DFT results

crystal & symmetry & case & expt. & functional & remark & result \\
\hline
CsK₅Cl₆ (cesium potassium chloride) & C2/m & Te at the Cl position (Te_Cl) (next to 6 K), 8.33% Te & - & DFT-PBE & doubtful & calculated widest gap near the Fermi level 2.977 eV \\
Zn2SeTe & P3m1 & neutral Te interstitial, 36-atom cell & undoped ZnSe0.5Te0.5 (alloy, F-43m): band gap = 2.12 eV & DFT-PBE & - & calculated widest gap near the Fermi level 0.346 eV; calculated gap between filled and empty levels 0.346 eV \\
MnZnTe₂ (manganese zinc telluride) & P4̄m2 & - & MnZnTe2 (alloy, F-43m): optical gap = 2.0 eV (UV-vis-NIR absorption edge) & DFT-PBEsol & - & calculated widest gap near the Fermi level 1.060 eV; calculated gap between filled and empty levels 1.060 eV \\
ordered Mg₀.₅Zn₀.₅O & Pmm2 & - & Mg0.5Zn0.5O (alloy): band gap = 4.5 eV (film, metastable solid solution) & DFT-PBEsol & - & calculated widest gap near the Fermi level 2.038 eV; calculated gap between filled and empty levels 2.038 eV \\
C₃PbSi₂ & P6₃mc & - & - & DFT-PBEsol & - & calculated widest gap near the Fermi level 0.439 eV; calculated gap between filled and empty levels 0.439 eV \\
Ta₂NbVO₁₀ (tantalum niobium vanadium oxide) & Pm & - & - & DFT-PBE & - & calculated widest gap near the Fermi level 1.497 eV; calculated gap between filled and empty levels 1.497 eV \\
zinc-blende CSi & - & neutral interstitial H (Hᵢ), 32-atom cell & undoped CSi (3C, F-43m): band gap = 2.36 eV (298 K) & DFT-PBE & - & calculated widest gap near the Fermi level 1.128 eV; calculated gap between filled and empty levels 0.000 eV \\
Na6O2BrCl & Fm-3m & neutral Na vacancy, 40-atom cell & - & hybrid DFT (HSE06) & - & calculated widest gap near the Fermi level 2.495 eV; calculated gap between filled and empty levels 0.633 eV; net spin moment of the cell 1 μB; largest spin moment on one atom 0.418 μB \\
Al₈As₂P₃Sb₃ & P3m1 & neutral As-on-Sb antisite (As_Sb) (site 1 of 3), 48-atom cell & - & HSEsol & - & calculated widest gap near the Fermi level 0.741 eV; calculated gap between filled and empty levels 0.741 eV \\
Ta₂O₅ (tantalum oxide) & Cmmm & under -1% of biaxial strain in the (001) plane & unstrained Ta2O5 (phase not stated): band gap = 4.2 eV (300 K) & HSE06@PBE & - & calculated widest gap near the Fermi level 3.992 eV; calculated gap between filled and empty levels 3.992 eV \\
LiSiNO & Pca21 & Cd substituting for Li, 1 in 8 & - & DFT-PBE & - & calculated widest gap near the Fermi level 2.973 eV; calculated gap between filled and empty levels 0.000 eV \\
ZrTiO4 & Pmc21 & - & ZrTiO4 (alloy, Pbcn): band gap = 3.65 eV (diffuse reflectance at room temperature) & DFT-PBEsol & - & calculated widest gap near the Fermi level 2.797 eV; calculated gap between filled and empty levels 2.797 eV \\